BaTiSi2O7 (P4bm) by r2SCAN => V/N 14.0 Å3/atom [measured: BaTiSi2O7 (P-1): volume 13.37 Å³/atom (295 K, diffraction)]
sodium copper phosphide (Na2CuP) (#63), temperature: 300 by Boltzmann equation in PET-MAD (on a structure that the potential relaxed and DFT didn't) => Tr(κL)/3 at 300 K (BTE, ML interatomic potential) 2.90 W m⁻¹ K⁻¹, κph at 300 K along the most thermally conductive direction, from the BTE using a machine learning potential (MLP) 3.90 W m⁻¹ K⁻¹, min. principal κL (300 K, BTE, MLIP) 2.40 W m⁻¹ K⁻¹, anisotropy factor κ_lat(max)/κ_lat(min) at T = 300 K from the BTE with MLIP force constants 1.60, isotopically pure mean κL at 300 K (MLIP, BTE) 2.90 W m⁻¹ K⁻¹, average phonon linewidth-to-frequency ratio at 300 K from the Boltzmann transport equation with a machine-learned interatomic potential 2.5 %
thallium holmium sulfide (TlHoS2) (#166) by r2SCAN+rVV10 => V/N 25.4 Å3/atom
BaSrNH (R-3m) by r2SCAN+rVV10 => heat of formation -0.75 eV/atom
CsCl-type ZrOs by phonons alone in r2SCAN, at 300 K => 300 K mean free path of conduction electrons 58.4 nm
intermetallic K2Pb7 (#164) by linear response in PBEsol => EPC constant λ 1.34
LiIr (Pm-3m) by r2SCAN => V/N 11.8 Å3/atom [measured: LiIr (P-6m2): volume 13.36 Å³/atom (diffraction)]
PbS (Pnma) by r2SCAN+rVV10 => heat of formation -0.66 eV/atom [measured: PbS (Fm-3m): formation enthalpy -100 kJ/mol (298 K)]
gallium tin bromide (GaSn2Br5) (#2) by r2SCAN+rVV10 with independent particles and HSE06's gap, at 589 nm => birefringence at 589 nm (if below the direct band gap) 0.072, refractive index at 589 nm (for photon energies below the direct gap) 2.58
Ir2P (Fm-3m) by r2SCAN => heat of formation -0.47 eV/atom
half-Heusler LiCdSb by r2SCAN => ρ 5.36 g/cm³, energy of cohesion 2.21 eV/atom
strontium rhodium iridium arsenide (SrRhIrAs2) (#119) by r2SCAN => heat of formation -0.80 eV/atom
GeBrCl (Pc) by HSE06 => computed minimum direct band gap 3.22 eV
spinel MgIn2Se4 by r2SCAN's harmonic phonons, and in part a learned potential's expansion of a structure that it relaxed and DFT didn't => zero-point renormalization of the band gap (r2SCAN phonons) -108 meV, Eg(300 K) − Eg(static) with r2SCAN phonons -235 meV, rate of band-gap change with temperature around 300 K, using r2SCAN lattice dynamics -0.608 meV/K
Th2O2SeS (#99) by r2SCAN => heat of formation -3.29 eV/atom
Ba2OBr2 (#72) by HSE06 => computed minimum direct band gap 4.59 eV
TiMoH3 (P4/nmm) by r2SCAN => formation energy with respect to competing phases 16 meV per atom, density of states at the Fermi energy 0.37 per eV per atom
magnesium aluminum antimonide (MgAlSb) (#139), wavelength: 532, thickness: 10 by r2SCAN, from the optical spectrum => Drude plasma energy ħω_p 5.93 eV
lithium beryllium oxide (Li2BeO2) (#60) by r2SCAN => V/N 7.6 Å3/atom
SrI2F (#129) by r2SCAN => lowest plasma energy ħω_p over all polarisations 0.00 eV, flat-surface solar absorptance 42 %, plasmonic FOM (−Re ε/Im ε) at 633 nm 5.56, optical reflectance for 633 nm light 64 %, daylight transmittance at a film thickness of 10 nm 97 %
La2YbPb (P4/mmm) by r2SCAN (remark: the magnetic order is undecided) => largest atomic magnetic moment 0.12 Bohr magnetons, Js 0.04 T, magnitude of the spin polarization at the Fermi level 3 %, energy of the lowest non-ferromagnetic order relative to the ferromagnetic state 1 meV per magnetic atom
palladium antimonide (Pd3Sb) (#63), spin-restricted by r2SCAN => heat of formation -0.40 eV/atom
cesium copper sulfide (CsCu3S2) (#164) by r2SCAN+rVV10 => electron band mass 0.45 m0
lanthanum copper tin sulfide (La3CuSnS7) (#173) by r2SCAN => V/N 24.3 Å3/atom